Simulation summary

infinite-layer SrCuO2 [P4/mmm], +2.25% uniaxial strain along [100]
functional: HSE
theoretical energy band gap: 0.00 eV
measured: SrCuO2 (Cmcm): optical gap 1.42 eV (roughly, for light polarised along the Cu–O chains, at 300 K, by optical absorption and photoreflectance, on a single crystal)